{"compound": "ScAlN2", "space_group": "P2/m", "system": "neutral Sc vacancy (site 1 of 2), 24-atom cell", "method": "r²SCAN+D3(BJ)-ATM", "remark": "doubtful: the moment doesn't fit the electron count, so bands are partly filled on this k-mesh", "total spin magnetic moment of the cell [μ_B]": 2.633, "maximum local spin moment [μ_B]": 0.407}
{"compound": "Au3LaSr(001) surface", "space_group": "Cmcm, orthorhombic", "system": "9.1 Å film", "method": "r2SCAN", "surface formation energy [J/m2]": 0.9}
{"compound": "Ti2MoC2Si", "space_group": "P-6m2", "system": "N substituting for C (next to 3 Mo and 3 Ti), 1 in 16", "method": "r2SCAN", "cell parameter a [Å]": 3.071, "lattice parameter c [Å]": 17.43, "average distance from the dopant site to its 6 nearest neighbors [Å]": 2.165, "change in average atomic volume [%]": -0.174}
{"compound": "Zr2Mo2C3", "space_group": "P-1", "system": "B substituting for C (next to 3 Mo and 3 Zr), 1 in 15", "method": "HISS", "D(E) averaged from about 0.4 eV below to about 0.4 eV above E_F [states/eV per atom]": 0.347}
{"compound": "AuGaZr6", "space_group": "Pm-3, cubic", "system": "substitutional Si impurity at the Ga site (Si_Ga), 1 in 4", "method": "GAM", "remark": "doubtful: it includes the strain energy of another functional's geometry", "substitution energy [eV]": -0.3}
{"compound": "Br3Ca3Sb", "space_group": "Pm-3m, cubic", "method": "SevenNet-0 (machine-learned potential)", "polycrystalline longitudinal elastic wave velocity v_l [km/s]": 3.918, "polycrystalline shear wave velocity [km/s]": 2.018, "Θ_D (elastic) [K]": 209.3}
{"compound": "famatinite-type In0.25Ga0.75N", "experiment": "In0.25Ga0.75N (alloy, P63mc): band gap = 2.55 eV (film, 105 nm, 295 K, optical transmission)", "method": "r2SCAN", "computed band-gap energy [eV]": 1.4}
{"compound": "ZrMoZn4", "space_group": "F-43m", "method": "HSE06", "remark": "doubtful: the average over energy may be far from the value at the Fermi level itself, and can even change the other way", "D(E) averaged from about 0.4 eV below to about 0.4 eV above E_F [states/eV per atom]": 0.403}
{"compound": "MgS3Sr2", "space_group": "P-3m1, trigonal", "method": "LDA", "remark": "doubtful: it includes the strain energy of another functional's geometry", "enthalpy of formation [eV per atom]": -2.1}
{"compound": "GeO4Zr", "space_group": "I4_1/a, tetragonal", "system": "substitutional Bi impurity at the Zr site (Bi_Zr), 25% Bi", "method": "PBEsol", "remark": "doubtful", "total spin magnetic moment of the cell [μ_B]": 0.356, "maximum local spin moment [μ_B]": 0.058}
{"compound": "RhAu2Bi4", "space_group": "C2/m", "system": "neutral Bi vacancy (site 1 of 3), 28-atom cell", "method": "LDA", "D(E) averaged from about 0.4 eV below to about 0.4 eV above E_F [states/eV per atom]": 0.533}
{"compound": "IrPd3Sc4", "space_group": "P4/mmm, tetragonal", "system": "neutral missing Sc atom (v_Sc) (next to 8 Pd and 6 Sc), 32-atom cell", "method": "r²SCAN+SOC", "D(E) averaged from about 0.4 eV below to about 0.4 eV above E_F [states/eV per atom]": 0.561}
{"compound": "Ga3AlP2As2", "space_group": "Pm", "system": "neutral Ga vacancy (site 1 of 3), 32-atom cell", "method": "r²SCAN+D4", "remark": "doubtful: the moment doesn't fit the electron count, so bands are partly filled on this k-mesh", "computed widest band gap in the vicinity of the Fermi level [eV]": 1.232, "computed ε(lowest unoccupied) − ε(highest occupied) [eV]": 0.000}
{"compound": "Ag5Cl5Hg4P8", "space_group": "C2/m, monoclinic", "system": "neutral Cu at an interstitial site (Cu_i), 44-atom cell, from the pure elements", "method": "r²SCAN+D3(BJ)", "remark": "doubtful: it includes the strain energy of another functional's geometry", "energy of formation [eV]": 1.0}
{"compound": "MgN4Zr3(100) surface", "space_group": "I4/mmm, tetragonal", "system": "11.3 Å film", "method": "PBEsol", "surface formation energy [J/m2]": 1.5}
{"compound": "Ta6Nb6PdPt3", "space_group": "R3", "method": "mBEEF", "remark": "doubtful: it includes the strain energy of another functional's geometry", "mixing energy relative to Ta3Nb3Pt2 and Ta3Nb3Pd2 in the R32 structure [meV per atom]": -0.242}
{"compound": "Ca2MgNi2", "space_group": "Immm", "system": "(100) surface, 6.2 Å film", "method": "HSE06", "remark": "doubtful", "D(E) averaged from about 0.2 eV below to about 0.2 eV above E_F [states/eV per atom]": 0.372}
{"compound": "ordered Hf0.8Ti0.2S0.2Se1.8", "system": "neutral antisite Ti on the Hf sublattice (Ti_Hf) (site 2 of 4) in a sheet, 30-atom cell", "method": "HISS", "computed widest band gap in the vicinity of the Fermi level [eV]": 1.434, "computed ε(lowest unoccupied) − ε(highest occupied) [eV]": 1.434}
{"compound": "CoGaMn2", "space_group": "F-43m, cubic", "system": "substitutional Ti impurity at the Co site (Ti_Co), 1 in 8", "method": "PBEsol", "remark": "doubtful", "D(E) averaged from about 0.4 eV below to about 0.4 eV above E_F [states/eV per atom]": 0.684, "spin polarisation in the vicinity of the Fermi level [%]": 34.45, "total spin magnetic moment of the cell [μ_B]": 12.4, "maximum local spin moment [μ_B]": 2.593}
{"compound": "TiCrAlC", "space_group": "P-6m2", "system": "neutral C vacancy, 32-atom cell", "method": "HISS", "D(E) averaged from about 0.4 eV below to about 0.4 eV above E_F [states/eV per atom]": 0.230, "spin polarisation in the vicinity of the Fermi level [%]": -15.73, "total spin magnetic moment of the cell [μ_B]": 17.77, "maximum local spin moment [μ_B]": 2.737}
{"compound": "NiSi", "space_group": "Pmmn, orthorhombic", "system": "substitutional Sn impurity at the Si site (Sn_Si), 1 in 16", "method": "r2SCAN", "remark": "doubtful: the cells may differ in a second way, such as a distortion that only some of them made, so their differences needn't come from the stated change", "D(E) averaged from about 0.4 eV below to about 0.4 eV above E_F [states/eV per atom]": 0.291}
{"compound": "ordered Sn0.2Ge0.6Si0.2", "space_group": "Imm2, orthorhombic", "system": "neutral antisite Si on the Ge sublattice (Si_Ge) (site 3 of 6), 30-atom cell", "method": "HSE06", "D(E) averaged from about 0.4 eV below to about 0.4 eV above E_F [states/eV per atom]": 0.013}
{"compound": "Cr2O6Re(100) surface", "space_group": "P4_2/mnm, tetragonal", "system": "9.0 Å film", "method": "HSE06", "electron affinity (EA) [eV]": 6.0}
{"compound": "AuBaMg(10-10) surface", "space_group": "P-62m, hexagonal", "system": "7.0 Å film", "method": "r2SCAN", "D(E) averaged from about 0.2 eV below to about 0.2 eV above E_F [states/eV per atom]": 0.691}
{"compound": "TiTaW2", "space_group": "F-43m", "system": "(110) surface, 11.2 Å film", "method": "EAM (force field)", "surface formation energy [J/m2]": 2.1}
{"compound": "F4KNaO2W", "space_group": "P4/nmm, tetragonal", "system": "neutral antisite W on the Na sublattice (W_Na), 36-atom cell, from the pure elements", "method": "r2SCAN", "remark": "doubtful", "energy of formation [eV]": 3.8}
{"compound": "Ag2Ca3Zn(101) surface", "space_group": "P4/mmm, tetragonal", "system": "6.9 Å film", "method": "r2SCAN", "vacuum work function [eV]": 3.1}
{"compound": "Bi5Ca2In", "space_group": "I4/mmm, tetragonal", "system": "neutral antisite Ca on the Bi sublattice (Ca_Bi) (next to 6 Bi, 4 Ca and 2 In), 32-atom cell, from the pure elements", "method": "AM05", "remark": "doubtful: it includes the strain energy of another functional's geometry", "energy of formation [eV]": -0.6}
{"compound": "Ti3NbCo2", "space_group": "P4/mmm", "method": "MACE-MPA-0 (machine-learned potential)", "atomic volume [Å³/atom]": 15}
{"compound": "AgCa2Y(110) surface", "space_group": "P4mm, tetragonal", "system": "10.3 Å film", "method": "optB88-vdW", "remark": "doubtful: it includes the strain energy of another functional's geometry", "surface formation energy [J/m2]": 0.7}
{"compound": "Cr2MoN4Nb", "space_group": "P3m1, trigonal", "method": "PBEsol", "D(E) averaged from about 0.4 eV below to about 0.4 eV above E_F [states/eV per atom]": 0.519}
{"compound": "Ga2IrRuSr", "space_group": "I-4m2, tetragonal", "system": "neutral antisite Ru on the Ir sublattice (Ru_Ir), 25-atom cell, from the pure elements", "method": "r2SCAN", "energy of formation [eV]": 1.1}